Computed values

MnVO4 [Cmcm] (-3% uniaxial strain along [100]) was studied in DFT (LDA), where its a-axis length equals 5.320 Å, its unit cell dimension b equals 8.286 Å, its unit-cell parameter c equals 5.698 Å, its density equals 4.492 g/cm³, its average nearest-neighbour interatomic distance equals 1.737 Å and its smallest first-neighbour distance of manganese equals 1.851 Å.
Within DFT-PBEsol, AlSb is found to have a volume per atom of 29.1 Å3/atom. When it is measured, the volume is 28.86 Å³/atom (diffraction).
Within DFT (LDA), a 2D form of BrMnO is found to have an electron work function of 5.82 eV.
A 2D form of MoSeTe was studied in DFT-PBE, where its average in-plane Young's modulus of the sheet equals 88.26 N/m.
Li4V3Co3O12 [F222] was studied in PBE+U, where its E_f equals -2.02 eV atom⁻¹.
Within DFT-PBE, rhombohedral Al3AsS3 [R3m] (remark: doubtful) is found to have a DOS within ~0.2 eV of EF of 0.482 states/eV per atom.
orthorhombic Al2InN3 [Cmc2_1] was studied in DFT-PBE, where its modulus of rigidity (Hill average) equals 95.47 GPa, its modulus of elasticity (Hill average) equals 240.9 GPa, its ν (Hill average) equals 0.262, its calculated Vickers hardness (empirical relation) equals 14.41 GPa and its longitudinal sound speed in the polycrystalline material equals 7.854 km s⁻¹.
Within DFT-r2SCAN, cubic BaNbO6PbZr [F-43m] is found to have a DOS within ~0.2 eV of EF of 0.317 states/eV per atom.
Within DFT-PBE, trigonal NbSe6Sr2Ti [P-3m1] is found to have a volume per atom of 25.8 Å3/atom.
orthorhombic C4Hf2MoNb [Cmm2] was studied in DFT (LDA), where its volume per atom equals 11.5 Å3/atom.
Within vdW-DF2, tetragonal HgI4Mg [P-4m2] is found to have a hole effective mass (harmonic mean over directions) of 0.937 m_e.
Within DFT-PBE, monoclinic Mg7O8Zn [P2/m] ((010) biaxial strain, ε = -3%) (remark: without LO-TO splitting) is found to have an ω_max(Γ) of 677 cm-1.
Within WC, trigonal SeTeZn2 [P3m1] is found to have a hole effective mass (harmonic mean over directions) of 0.191 m_e.
Within MACE-MPA-0 (machine-learned potential), hexagonal GeSn [P6_3mc] is found to have a volume per atom of 28.6 Å3/atom.
Within DFT-PBE, a 2D form of S2Ta is found to have an electron work function of 5.94 eV.
Within revTPSS, hexagonal AlFe3 [P6_3/mmc] (under 12 GPa) is found to have a DOS within ~0.2 eV of EF of 0.722 states/eV per atom, a spin polarization around the Fermi energy of -0.78 % and a largest atomic spin magnetic moment of 2.108 μ_B. In the lab, AlFe3 (Fm-3m) at ambient pressure shows an ordered moment of 2.14 μB (for Fe, Fe I site).
Within DFT-PBE, MnVS4 [Cmmm] (remark: doubtful) is found to have a volume per atom of 17.5 Å3/atom.
Within DFT-PBEsol, tetragonal C2HfO8Ti [I-4m2] (under 1.5 GPa) is found to have a volume per atom of 8.7 Å3/atom.
Within DFT-PBEsol, Pb2GeSSe2 [Immm] (on the lattice of Pb2SnSSe2) is found to have an average nearest-neighbour interatomic distance of 2.905 Å and a mean Ge-site bond distance (CN = 6) of 2.908 Å.
Within DFT-PBEsol, CaCu5-type Co5La (under 9 GPa) is found to have a volume per atom of 13.0 Å3/atom. In experiments on Co5La (P6/mmm) at ambient pressure, the volume is 14.96 Å³/atom (diffraction).
Within DFT-PBE, hexagonal GaP (+2.4% [11-20] uniaxial strain) is found to have a computed Eg of 1.03 eV. Experimentally, GaP (wurtzite, P63mc) has a band gap of 2.13 eV (nanostructure, 4 K).
Within vdW-DF, tetragonal Br2Cu3O4Sr2 [I4/mmm] is found to have a DOS within ~0.4 eV of EF of 0.307 states/eV per atom and a largest atomic spin magnetic moment of 0.000 μ_B.
Within DFT-PBE, IrCo3 [Cmmm] is found to have an a-axis length of 5.157 Å, a unit cell dimension b of 7.170 Å, a unit-cell parameter c of 2.595 Å, a density of 12.77 g/cm³ and an average nearest-neighbour interatomic distance of 2.561 Å.
rhombohedral Co3Ru [R-3m] ((0001) biaxial strain, ε = -1%) was studied in DFT-PBEsol, where its strain along the (0001) plane normal equals 0.555 %.
SnSi5Ge6 [Cm] (-0.5% uniaxial strain along [010]) was studied in DFT-PBEsol, where its a-axis length equals 13.23 Å, its unit cell dimension b equals 3.970 Å, its unit-cell parameter c equals 11.32 Å, its density equals 4.291 g/cm³, its average nearest-neighbour interatomic distance equals 2.414 Å and its smallest first-neighbour distance of silicon equals 2.375 Å.
Within DFT-PBE, In4AuSb5 [R3m] is found to have a volume per atom of 35.0 Å3/atom.
L10 NiFe [P4/mmm] was studied in DFT-PBE, where its a-axis length equals 2.510 Å, its unit-cell parameter c equals 3.582 Å, its density equals 8.426 g/cm³ and its average nearest-neighbour interatomic distance equals 2.510 Å. Experiment gives NiFe (P4/mmm) a = 2.533, c = 3.582 Å (tetrataenite, tetraauricupride type, primitive tetragonal cell, Z=1). Experiment gives NiFe (tetrataenite, P4/mmm) a density of 8.275 g/cm³ (calculated from cell).
orthorhombic BaCu3O4 [Cmmm] ((001) biaxial strain, ε = +2%) was studied in PET-OMat-S (machine-learned potential), where its volume per atom equals 15.8 Å3/atom. Experimentally, unstrained BaCu3O4 (Cmmm) has a volume of 14.97 Å³/atom (diffraction).
Within DFT-HSE06, tetragonal AlGaN4Sc2 [P4/mmm] is found to have a computed minimum vertical band gap of 1.931 eV.
Si2N2O [Cmc21] was studied in DFT-PBE, where its volume per atom equals 12.2 Å3/atom. As measured, it has a volume of 11.82 Å³/atom (diffraction).
6H-CSi (relaxed from P63mc polymorph 2) was studied in rev-vdW-DF2, where its E_f equals -0.29 eV atom⁻¹. As measured, it has a formation enthalpy of -0.338 eV/atom (6H, 298 K).
Within MACE-MPA-0 (machine-learned potential), SrSn2Si2 [P-3m1] (remark: without LO-TO splitting) is found to have an ω_max(Γ) of 234 cm-1.